Formula	Space group	Case	Theory	Remark	Result	experimental value
magnesium phosphide (Mg3P2)	C2/m, monoclinic	(001)-plane biaxial strain: -2.4%	SevenNet-0 (machine-learned potential)	-	volume 19.6 Å3/atom	unstrained Mg3P2 (Pn-3m): volume = 20.75 Å³/atom (diffraction)
barium lead tantalum oxide BaPbTa2O6	P4/mmm, tetragonal	-	optB86b-vdW	doubtful: it includes the strain energy of another functional's geometry	enthalpy of formation -2.71 eV per atom	-
Fe-Pb compound Fe5Pb	P4/mmm, tetragonal	magnetic ordering: ferromagnetic	GGA-PBEsol	-	volume 13.4 Å3/atom	-
Sr-Ag compound Sr5Ag	P4/mmm, tetragonal	-	GGA-PBEsol	-	enthalpy of formation -0.07 eV per atom	-
Ag4CuIn3	P3m1	+1.6% biaxial strain in the (11-20) plane, other dimensions held	r²SCAN	-	mean nearest-neighbor separation 2.871 Å; shortest Cu nearest-neighbour distance 2.690 Å; longest Cu–neighbour distance in the first coordination sphere 2.757 Å	-
Pt-Ni-Mg compound Pt3Ni3Mg2	Pmmm, orthorhombic	-	mBEEF	doubtful: it includes the strain energy of another functional's geometry	enthalpy of formation -0.48 eV per atom	-
Sr-Pd-Cu compound SrPdCu4	P-6m2, hexagonal	(0001)-plane biaxial strain: +0.75%	HSE06	-	density of states within about 0.2 eV of the Fermi energy 0.219 states/eV per atom	-
BaLaS2Cl	P4/nmm, tetragonal	-	PBEsol+D3(BJ)	doubtful: the gap is so narrow that the bands may be crossed or inverted	calculated band gap Eg 0.04 eV	-